Simulation summary

formula & space group & case & functional & atomic volume [A^3/atom] & measured \\
\hline
Co2Hf2NbN5 & Cm & - & r²SCAN & 11 & - \\
Ni3BiN & P4/mmm & - & r²SCAN+rVV10 & 14 & - \\
LiAl2SbO6 & Pmn21 & spin-restricted & r²SCAN+rVV10 & 10 & - \\
Zn2Ti3O8 & P21/c & - & r²SCAN & 13 & - \\
Sr4MnO6 & R-3c & - & r²SCAN+U & 14 & - \\
NiFeGaO4 & Imma & - & r²SCAN+U & 10 & - \\
3R-CuInO2 & - & - & r²SCAN+U+rVV10 & 14 & volume = 13.60 Å³/atom (diffraction) \\
TiNbC2 & R-3m & - & r²SCAN & 11 & - \\
MnIrGa2 & I4/mmm & - & PBEsol & 14 & - \\
LiNi2Pd9Te2 & P4/mmm & - & r²SCAN & 16 & - \\
TiCF7 & P-1 & - & r²SCAN+U+rVV10 & 13 & - \\
CaMgCoSnS4 & Pm & - & r²SCAN & 22 & - \\
MnFeAl2 & Fm-3m & spin-restricted & r²SCAN & 12 & - \\
Li2TiF6 & P-31c & - & r²SCAN & 19 & Li2TiF6 (P42/mnm): volume = 10.64 Å³/atom (diffraction) \\
NbCr2C2 & P63/mmc & - & r²SCAN & 11 & - \\
Co3ZrO5 & Pc & - & r²SCAN+U & 12 & - \\
RbNaCoMnSe3 & C2/m & - & r²SCAN & 28 & - \\
Li4NbO5 & P-1 & - & HSE06 & 9 & - \\
Co2ClF3 & C2/m & - & r²SCAN+U+rVV10 & 15 & - \\
ZnAlGeN3 & Cc & - & r²SCAN & 11 & - \\
Co2Fe6V3O16(PO4) & C2 & - & r²SCAN+U & 12 & - \\
Pd5As3 & Cmc21 & - & r²SCAN+rVV10 & 16 & - \\
AuSnTe3 & R3m & - & r²SCAN+rVV10 & 28 & - \\
BaLaFe4As4 & P4/mmm & - & r²SCAN & 20 & - \\